With HSE12s, we obtain for BaMgCu2 in R-3m a density of states within about 0.2 eV of the Fermi energy of 0.532 states/eV per atom and a Fermi-surface average of vF of 6.070 10⁵ m/s.

With optB86b-vdW, we obtain for HgBiOTe in Cmme (at 1.5 gigapascals) a density of states within about 0.2 eV of the Fermi energy of 0.626 states/eV per atom.

Calculations on D03 Fe3Ge with optB88-vdW yield a density of states within about 0.2 eV of the Fermi energy of 0.793 states/eV per atom, a Fermi-surface average of vF of 2.650 10⁵ m/s, an electron spin polarization in an energy window around EF of -22.53 % and a largest local spin magnetic moment μ_spin of 2.528 Bohr magnetons. As measured, Fe3Ge (Pm-3m) has an ordered moment of 2.2 μB (for Fe, magnetization and Mossbauer spectroscopy).

Calculations on CaPd2P4 in I4/mmm (on the lattice of BaPd2P4) with WC yield a density of states within about 0.2 eV of the Fermi energy of 0.277 states/eV per atom.

Calculations on Ta3Ti2CN4 in P-6m2 with r2SCAN-L yield a density of states within about 0.2 eV of the Fermi energy of 0.350 states/eV per atom, an electron spin polarization in an energy window around EF of 44.85 % and a largest local spin magnetic moment μ_spin of 0.497 Bohr magnetons.

Calculations on Ba2PtAl2 in R-3m with r2SCAN+SOC yield a density of states within about 0.2 eV of the Fermi energy of 0.992 states/eV per atom.

With PBEsol, we obtain for VRuCoSi3 in R3m (biaxially strained by +2% in the (0001) plane) (remark: doubtful: two programs disagree under PBEsol) a density of states within about 0.2 eV of the Fermi energy of 1.027 states/eV per atom, a strain-induced change in total energy of 9.349 meV/atom and an avg. in-plane stress (+ = tension) of 2.443 GPa.

With LDA, we obtain for W2SiGe in Cmmm (on the lattice of Ti2SiGe) a density of states within about 0.2 eV of the Fermi energy of 0.763 states/eV per atom and a Fermi-surface average of vF of 5.460 10⁵ m/s.

With PBEsol, we obtain for Mg2Sc2Ag3 in R-3m a density of states within about 0.2 eV of the Fermi energy of 0.555 states/eV per atom, an isotropic shear modulus μ (Hill approximation) of 25.30 GPa, a polycrystalline Young's modulus (Hill) of 67.26 GPa, an elastic stiffness constant C11 of 116.3 GPa, an elastic stiffness constant C12 of 69.90 GPa and an elastic stiffness constant C13 of 32.26 GPa.

With r²SCAN, we obtain for BaSrAl4 in F-43m a density of states within about 0.2 eV of the Fermi energy of 0.490 states/eV per atom, a direction-averaged ωp of 4.838 eV and a direction-averaged ρλ of 14.82 10⁻¹⁶ Ω m².

Calculations on InAlAsP in Pmmn with WC (remark: doubtful: the cells may differ in a second way, such as a distortion that only some of them made, so their differences needn't come from the stated change) yield a density of states within about 0.2 eV of the Fermi energy of 0.480 states/eV per atom.

With HSE06, we obtain for NiB in Cmcm (-4.5% axial strain along [010] at fixed cross-section) a density of states within about 0.2 eV of the Fermi energy of 0.179 states/eV per atom, a Fermi-surface average of vF of 6.690 10⁵ m/s, a strain-induced change in total energy of 28.30 meV/atom and a longitudinal stress in uniaxial tension (+) or compression (−) of -27.64 GPa.

With TM, we obtain for Ta3Nb3Pt2 in R32 (remark: doubtful: the average over energy may be far from the value at the Fermi level itself, and can even change the other way) a density of states within about 0.2 eV of the Fermi energy of 1.181 states/eV per atom.

Calculations on NbAl7 in Fm-3m with rSCAN yield a density of states within about 0.2 eV of the Fermi energy of 0.553 states/eV per atom.

With HSE06, we obtain for ZrGa7 in Fm-3m (remark: doubtful) a density of states within about 0.2 eV of the Fermi energy of 0.453 states/eV per atom.

Calculations on In4BiSb2Se in I-42m (biaxially strained by +2% in the (100) plane) with rev-vdW-DF2 yield a density of states within about 0.2 eV of the Fermi energy of 0.268 states/eV per atom.